DFT results

crystal; space group; system; theory; remark; result; experiment
SnHfZrSe6; P3m1, #156; -; rev-vdW-DF2; -; theoretical band gap E_g 0.26 eV; -
A15 tungsten; -; -; r2SCAN+SOC; -; cell volume per atom 16.2 Å3/atom; volume = 16.42 Å³/atom (diffraction)
CrPSiO; Pmc21; -; PET-OMat-S (machine-learned potential); "not the ground state; without LO-TO splitting"; highest phonon wavenumber at q = 0 (without LO–TO splitting) 998 cm^-1; -
SiO2; Fd-3m; +1.5% uniaxial strain along [111]; r2SCAN meta-GGA; -; "lattice parameter a 7.421 angstrom; crystal density 1.954 g cm⁻³; avg. NN distance r_NN 1.606 angstrom; shortest O–neighbor distance in the first coordination shell 1.604 angstrom; maximum first-shell bond length around oxygen 1.614 angstrom; strain averaged over the two transverse directions -0.396 %"; "unstrained SiO2 (β-cristobalite (high), Fd-3m): density = 2.2 g/cm³ (high-temperature phase); unstrained SiO2 (β-cristobalite, Fd-3m): a = 7.17 Å (cubic cell description)"
C4O2S4; P21/c, #14; pressurized to 0.5 GPa; r2SCAN+D3(BJ)-ATM; -; m_h* (harmonic average over directions) 3.092 m₀; -
AlIn4N3As2; Cm, #8; -; r2SCAN meta-GGA; -; mean distance d_avg of the 4 nearest atoms from the As site 2.564 angstrom; -
SrAgBi; P-6m2; -; r2SCAN meta-GGA; -; "density of states within about 0.2 eV of the Fermi energy 0.159 states/eV per atom; mean Fermi velocity ⟨v_F⟩ 3.872 10⁵ m/s; arithmetic mean of the Voigt and Reuss shear moduli 20.29 GPa; polycrystalline Young's modulus (Hill) 52.23 GPa; elastic tensor component C11 94.12 GPa; elastic tensor component C12 44.93 GPa"; -
wurtzite cadmium sulfide; P63mc, #186; strained +4.5% in shear between [0001] and [11-20]; sX-LDA; -; theoretical E_g^dir 1.690 eV; unstrained CdS (P63mc): band gap = 2.4 eV (295 K)
delta′-niobium nitride; P63/mmc, #194; +3% strain along [11-20], no Poisson relaxation; HSE06 hybrid DFT; -; theoretical band gap E_g 0.00 eV; unstrained NbN (δ, cubic, Fm-3m): band gap = 0 eV (a metal, no gap)
AlGaSe3; Cmc21, #36; biaxially strained by +1.2% in the (010) plane; DFT-LDA; -; theoretical E_g^dir 1.430 eV; -
RhIn2; Pnma; -; r2SCAN+D3(BJ)-ATM; -; cell volume per atom 19.4 Å3/atom; -
Ni3B2; Immm, #71; -; DFT (PBEsol); -; formation energy from the elements -0.29 eV per atom; -
C18H10F3NO6S4; P-1; at 2 GPa; HSE06+D3(BJ); doubtful: the cell isn't fully relaxed; cell volume per atom 10.4 Å3/atom; C18H10F3NO6S4 (P-1) at ambient pressure: volume = 11.74 Å³/atom (300 K, diffraction)
NiPt2Fe; P4/mmm, #123; strained +4.5% in shear between [110] and [001]; MACE-MPA-0 (machine-learned potential); -; "energy relative to the unstrained structure 9.924 meV/atom; shear stress τ 5.137 GPa"; -
PtMo2W; Amm2, #38; -; HSE06 hybrid DFT; doubtful: it includes the strain energy of another functional's geometry; formation energy from the elements -0.02 eV per atom; -
C12H12S4; P21/c, #14; pressurized to 2 GPa; rVV10; doubtful: the cell isn't fully relaxed; m_h* (harmonic average over directions) 0.761 m₀; -